Simulation summary

the Rh4YGe2(001) surface in Pnma was studied in r²SCAN, where its γ_surf equals 1.6 J/m^2.

Pd5Se4 in P21/c was studied in r²SCAN, where its current spin polarisation (positive for majority spin) equals 0.00 %, its ħω_p (minimum over directions) equals 2.49 eV, its maximum directional plasma frequency ω_p,max equals 2.91 eV, its resistivity–mean free path product equals 25.9 10⁻¹⁶ Ω m², its resistivity–mean free path product along the most favorable axis equals 23.1 10⁻¹⁶ Ω m² and its ρ × λ (worst-case axis) equals 30.2 10⁻¹⁶ Ω m².

Mo3Te3Br in R-3 was studied in r2SCAN+rVV10, where its phonon MFP at 50% of cumulative κ_L at room temperature from the Boltzmann transport equation with r2SCAN equals 120.8 nm and its relative weight of four-phonon processes in the scattering of heat-conducting phonons at room temperature (r2SCAN Boltzmann transport) equals 3.4 %.

Within r2SCAN, with independent particles, Ni2SmGe2 in I4/mmm is found to have an extinction coefficient κ of the film at a wavelength of 248 nm of 2.02 and a film refractive index at 248 nm of 2.53.

Within r²SCAN, Al4FeY in P2_1/m is found to have a calculated density of 4.03 g/cc, a signed distance to the hull of all other phases (positive above) of 99 meV per atom, an E_coh of 4.20 eV/atom and a N(E_F) of 0.32 per eV per atom.

Cs2P3 in Fmmm was studied in HSEsol, where its static relative permittivity equals 8.

RuCoSc4 in I422 was studied in r2SCAN, with independent particles, where its extinction coefficient κ of the film at a wavelength of 193 nm equals 2.08 and its film refractive index at 193 nm equals 0.89.

Heusler InZrAu2 in Fm-3m was studied in r²SCAN, where its atomic volume equals 19 Å^3/atom. Experiment gives it a volume of 19.05 Å³/atom (diffraction).